Simulation summary

## LiTlZrF6 in P312, no. 149, ε_biax = -1.5% in the (0001) plane
GGA-PBEsol results
energy relative to the unstrained cell: 1.273 meV/atom
mean in-plane stress, positive in tension: -0.813 GPa

## CdZnSSe in Pmm2, no. 25, ε_biax = +2.4% in the (001) plane
PBEsol+D3(BJ) results
calculated band gap: 0.9 eV
lab value: Cd0.5Zn0.5S0.5Se0.5 (wurtzite, P63mc): band gap 2.43 eV (film, 300 K, optical transmission)

## Fe3PbSn2 in P6/mmm, no. 191
r²SCAN results
remark: not the ground state; doubtful
volume: 19 Å³ per atom

## MnFeIn2 in P4/mmm
GGA-PBEsol results
volume: 16 Å³ per atom

## RbK3Na2As2 in P3m1, no. 156, -2% [11-20] uniaxial strain
HSE results
remark: without LO-TO splitting
highest zone-center phonon frequency: 170 cm⁻¹

## Li5AuO2Te in P4/mmm, no. 123
GGA-PBEsol results
calculated smallest direct gap: 1.193 eV

## In4AlAs3Sb2 in R3m, no. 160, ε_biax = -0.75% in the (0001) plane
r²SCAN results
density of states within about 0.2 eV of the Fermi level: 0.030 states/eV per atom
energy relative to the unstrained cell: 1.159 meV/atom
mean in-plane stress, positive in tension: -0.838 GPa

## dipotassium telluride in P4/nmm, no. 129
r²SCAN results
formation energy: -1.2 eV per atom

## YScCu2Ga2 in P-3m1, at 6 GPa
HSE results
density of states within about 0.2 eV of the Fermi level: 0.315 states/eV per atom

## IrSnTe4 in C2/m, no. 12
r2SCAN+SOC results
remark: doubtful: it includes the strain energy of another functional's geometry
formation energy: -0.2 eV per atom

## KAu2PSe4 in I222, no. 23, pressure: 1.5 GPa
HSE results
lattice constant a: 6.426 Å
lattice constant b: 8.051 Å
lattice constant c: 8.367 Å
density: 5.983 g/cm³
mean distance to the nearest neighbour: 2.428 Å

## AlGa3Se4 in C2, no. 5
HSE results
volume: 24 Å³ per atom

## AgNaSn2F6 in R3, no. 146
SCAN+rVV10 results
mean electron effective mass: 0.78 electron masses

## Sn3Si4 in R-3m, no. 166
r²SCAN results
volume: 26 Å³ per atom

## CuVN2 in R-3m, no. 166
r²SCAN results
density: 6.495 g/cm³
mean distance to the nearest neighbour: 2.045 Å
lattice constant a: 2.888 Å
lattice constant c: 15.13 Å
mean distance from the Cu site to its 6 nearest neighbours: 2.194 Å

## Hf4AlPC2 in P-6m2, no. 187, at the lattice parameters of Hf4InPC2
TM results
density of states within about 0.2 eV of the Fermi level: 0.407 states/eV per atom

## magnesium telluride in F-43m, no. 216
PET-MAD-S 1.6+D3(BJ) (machine-learned potential) results
volume: 33 Å³ per atom
lab value: MgTe (P63mc): volume 32.42 Å³/atom (diffraction)

## PdAuAgIn in I-4m2, no. 119, ε_biax = -2.4% in the (100) plane
r²SCAN results
lattice constant c: 7.608 Å
density: 12.71 g/cm³
mean distance to the nearest neighbour: 2.796 Å
shortest distance from Au to its first shell of neighbours: 2.805 Å
longest distance from Au to its first shell of neighbours: 3.008 Å
strain normal to the (100) plane: 3.691 %

## CoPdNi4 in Cmmm, no. 65
BLYP results
net magnetic moment: 0.8 μB per atom

## Ti2S2SeTe in P3m1, no. 156
GGA-PBEsol results
remark: doubtful: it includes the strain energy of another functional's geometry
formation energy: -1.1 eV per atom

## In4NAs3 in Pmm2, no. 25, at the lattice parameters of In4NP3
r²SCAN results
density of states within about 0.2 eV of the Fermi level: 0.029 states/eV per atom

## Ba3PbSbSe2Br in Immm, no. 71
DFT-LDA results
density of states within about 0.4 eV of the Fermi level: 0.167 states/eV per atom

## CaMgHgF6 in Imm2, no. 44
TM results
formation energy: -3.0 eV per atom

## HfRh4Zn2Ga in P4/mmm, no. 123
GGA-PBEsol results
density of states within about 0.2 eV of the Fermi level: 0.205 states/eV per atom
shear modulus (Hill average): 88.26 GPa
Young's modulus (Hill average): 232.0 GPa
elastic constant C11: 326.7 GPa
elastic constant C12: 121.2 GPa
elastic constant C13: 170.8 GPa